crystal	symmetry	case	theory	remark	result	observed
ZrGaH3	C2/c	N substituting for H (next to 2 Ga, 2 H and 1 Zr), 1 in 18	GGA-PBE	doubtful: it includes the strain energy of another functional's geometry	energy of substitution 0.7 eV	-
Ni₂Pt₃CoFe₂	R3m, No. 160	-	PET-OMat-S (machine-learned potential)	-	volume per atom 13 Å³ per atom	-
rutile ruthenium(IV) oxide (100)	-	d_slab = 8.9 Å	GGA-PBE	-	workfunction 5.6 eV	RuO2 (tetragonal, P42/mnm): work function 5.2 eV
WNbSe₄	P6̄m2, No. 187	neutral selenium self-interstitial, calculated in a cell of 54 atoms	r2SCAN+D3(BJ)	-	maximum displacement of a host atom from its unrelaxed position 1.201 angstrom	-
diamond cubic tin	-	-	PET-MAD-S 1.6 (machine-learned potential)	-	compression modulus 38 GPa	bulk modulus 43 GPa (diamond cubic (alpha))
AlGa₂SbAs₂ (100)	Imm2, No. 44	d_slab = 4.1 Å	GGA-PBEsol	-	ionization potential 5.0 eV	-
ZnWO4	P2/c	(010) surface, 11.6 Å film	HSE06@PBE	-	theoretical E_gap 4.8 eV	-
BaNCSI	P2₁/m, No. 11	-	GGA-PBEsol	-	formation enthalpy -0.9 eV per atom	-
ZnCdMg₂O₄	P3m1, No. 156	neutral cadmium monovacancy, relative to the pure elements, supercell of 32 atoms	MS2	doubtful: it includes the strain energy of another functional's geometry	formation energy E_f 4.4 eV	-
Ir₃Hf	Pm3̄m, No. 221	zirconium replacing hafnium, substituted fraction x = 1/8	PET-OMat-S (machine-learned potential)	-	energy of substitution 0.2 eV	-
Ti2TaNbSi8	Cm	-	vdW-DF2	-	density of states within about 0.4 eV of the Fermi energy 0.390 states/eV per atom	-
In₄SbP₃	P4̄3m, No. 215	neutral indium monovacancy, relative to the pure elements, supercell of 32 atoms	SevenNet-0 (machine-learned potential)	-	formation energy E_f 1.5 eV	-
WNbO₄	P6̄m2, No. 187	neutral oxygen monovacancy (next to 3 W), relative to the pure elements, supercell of 24 atoms	r²SCAN	doubtful: it includes the strain energy of another functional's geometry	formation energy E_f 4.9 eV	-
MgLi₃	Fm3̄m, No. 225	-	MEAM (force field)	-	volume per atom 20 Å³ per atom	-
GaAlO3	Cm	Ge substituting for Al (4-fold site), 25% Ge	PBE+D3(BJ)	doubtful: the moment doesn't fit the electron count, so bands are partly filled on this k-mesh	total spin magnetic moment of the cell 0.531 Bohr magnetons; maximum local spin moment 0.116 Bohr magnetons	-
TiScH₄	R3̄m, No. 166	-	GGA-PBEsol	-	density of states within about 0.4 eV of the Fermi energy 0.323 states/eV per atom	-
Sn₂Zn₃CdO₈	Imm2, No. 44	neutral tin self-interstitial, calculated in a cell of 28 atoms	GGA-PBEsol	-	theoretical maximum gap around the Fermi energy 0.526 eV; theoretical HOMO-LUMO energy gap ΔEHL 0.526 eV	-
Sn₄S₅Te₃	Cm, No. 8	neutral sulfur monovacancy (site 2 of 4), relative to the pure elements, supercell of 24 atoms	GGA-PBE	-	formation energy E_f 0.9 eV	-
SnGe3	P-3m1	-	GGA-PBEsol	-	formation enthalpy 0.1 eV per atom	-
AlIn₂AsSb₂	P3m1, No. 156	zinc replacing aluminum, substituted fraction x = 1/4	SevenNet-0 (machine-learned potential)	-	energy of substitution 0.1 eV	-
AlIn₂As₂Sb (100)	Imm2, No. 44	d_slab = 8.7 Å	SCAN	-	ionization potential 5.0 eV	-
Sb₄P₃Cl₃	Pm, No. 6	sulfur replacing chlorine (site 6 of 6), 8.33% S doping	DFT-LDA	-	density of states within about 0.4 eV of the Fermi energy 0.181 states/eV per atom	-
CsCl-type LaHg	Pm-3m	-	GGA-PBE	-	volume per atom 30 Å³ per atom	volume 28.25 Å³/atom (diffraction)
WC-type tantalum monocarbide	-	-	DFT-LDA	-	density of states within about 0.4 eV of the Fermi energy 0.718 states/eV per atom; highest Gamma-point phonon wavenumber of the calculated cell 552.3 1/cm	-
HgCu₂SiSe₄	I4̄, No. 82	gallium replacing silicon, substituted fraction x = 1/4	GGA-PBE	-	energy of substitution -0.4 eV	-
hafnium mononitride	P6₃/mmc, No. 194	neutral hafnium monovacancy, calculated in a cell of 36 atoms	GGA-PBE	-	density of states within about 0.4 eV of the Fermi energy 0.240 states/eV per atom	-
Ga2AlAsSb2	P3m1	(11-20) surface, 8.5 Å film	r²SCAN	-	ionization potential 5.0 eV	-
HgZnS2	P3m1	(11-20) surface, 3.9 Å film	GGA-PBEsol	-	theoretical E_gap 2.2 eV	-
InS	R3m	sheet, 4 layers	DFT-LDA	-	energy of cleavage 0.3 J m⁻²	-
CuCs₃S	P6₃/mmc, No. 194	-	HSE	-	theoretical E_gap 2.3 eV	-
AlGaSe2	-	sheet	GGA-PBE	doubtful: the cell and its end members may not have kept one structure	enthalpy of mixing from the two-dimensional end members GaSe and AlSe of the same structure type -14.12 meV atom⁻¹	-
Ge₆SnSi	Pm, No. 6	-	PET-MAD-S 1.6 (machine-learned potential)	-	E_mix (ref. Ge₃Si and Ge₃Sn, both Pmn21) 23.95 meV atom⁻¹	-